Task: estimate the DFT (PBE) result for LaLuTa2O8 [C2] (remark: doubtful).
Answer: me* 1.54 m0

Q: What does PBE+U give for orthorhombic GdMn₂GeC [Cmcm]?
A: The a-axis length is 3.788 angstrom, the lattice constant b is 10.74 angstrom and the c-axis length is 7.184 angstrom.

Q: What does GFN1-xTB (tight binding) give for trigonal SnSi₇C₄Ge₄ [P3m1]?
A: The DOS within ~0.4 eV of EF is 0.084 states/eV per atom.

Q: What does DFT (PBEsol) give for orthorhombic ScAlNb₂O₈ [C222] (+2.4% biaxial strain in the (010) plane) (remark: doubtful)?
A: The me* is 0.48 m0.

Q: What does PBE+D3(BJ) give for rhombohedral NbSSe [R3m]?
A: The DOS within ~0.2 eV of EF is 0.854 states/eV per atom and the average vF is 2.474 10⁵ m/s.

Task: estimate the TPSS result for L10 NiFe.
Answer: net magnetization 1.64 μ_B/atom
When NiFe (alloy, Fm-3m) is measured, the saturation moment per atom is 1.64 μB (magnetic induction).

Q: What does MS2 give for a sheet of GeSe (-0.8% biaxial strain in its plane)?
A: The electron affinity is 3.33 eV.

Q: What does DFT (PBEsol) give for trigonal Cu₂GaAl₂ [P3m1] (at 2 GPa)?
A: The DOS within ~0.2 eV of EF is 0.294 states/eV per atom.